Simulation summary

| Compound | Space group | System | Method | Calculated band gap [eV] | experiment |
|---|---|---|---|---|---|
| trigonal C2 Ge3 Sn1 | #156 | under 7.5 GPa pressure | GGA-PBEsol | 0.00 | - |
| rhombohedral Cu3 Mg2 Ni1 | #166 | - | GGA-PBEsol | 0.00 | - |
| rhombohedral Hf1 Mg1 O6 Sc2 | #148 | - | DFT-LDA | 4.60 | - |
| tetragonal Ca1 Pt2 Ti1 Zr1 | #119 | - | GGA-PBEsol | 0.00 | - |
| tetragonal NbPO₅ (niobium oxyphosphate) | #129 | (100) in-plane biaxial strain of +1.6%, no out-of-plane cell relaxation | HSE | 4.93 | - |
| wurtzite ZnO | P63mc | - | HISS | 3.48 | band gap = 3.4 eV |
| trigonal C1 Ge2 Pb1 Si2 | #156 | (112̄0) in-plane biaxial strain of +3%, no out-of-plane cell relaxation | WC | 0.00 | - |
| rhombohedral Hg1 Mg1 O2 | #166 | under 4 GPa pressure | GGA-PBEsol | 1.77 | - |
| Ga4As3Sb | Amm2 | - | HSE | 0.60 | GaAs0.75Sb0.25 (alloy, F-43m): band gap = 1.08 eV (film, 300 K, photoemission) |
| monoclinic Au1 Co1 Na2 O4 | #6 | - | DFT-LDA | 0.32 | - |
| Ba2Rh2Si | R-3m | on the lattice of Ba2Rh2Ga | GGA-PBEsol | 0.00 | - |
| tetragonal Mg1 S2 Se1 Zn2 | #119 | - | DD-r2SCANH | 3.69 | - |
| TiPtPd2 | Cmcm | on the lattice of TiPtNi2 | LAK | 0.00 | - |
| rhombohedral Cu3 Mg2 Zn1 | #166 | - | HSE | 0.00 | - |
| Zr2Nb2Cu | I4/mmm | - | r²SCAN | 0.00 | - |
| tetragonal Mn1 Si1 Y1 | #129 | - | HSE | 0.00 | - |
| cubic Pd1 Sc1 Sn1 Zn1 | #216 | - | optB86b-vdW | 0.00 | - |
| orthorhombic Al2 In1 P3 | #44 | (001) in-plane biaxial strain of +2.4%, no out-of-plane cell relaxation | M05 | 3.21 | - |
| rhombohedral Ga₂S₃ (gallium(III) sulfide) | #167 | in the Sc₂S₃ lattice | GGA-PBEsol | 0.00 | unstrained Ga2S3 (Cc): band gap = 3.2 eV |
| monoclinic As4 Ca5 Sr3 | #5 | - | LAK | 0.00 | - |
| monoclinic Ag1 Cs1 O2 | #15 | - | HSE | 2.94 | - |
| Mg2Cd3Se5 | R-3m | - | OFR2 | 0.32 | - |
| Ag3LiS2 | R-3m | - | LC-ωPBE | 7.57 | - |
| monoclinic Cd2 Mg1 Se4 Zn1 | #6 | - | r²SCAN | 1.62 | - |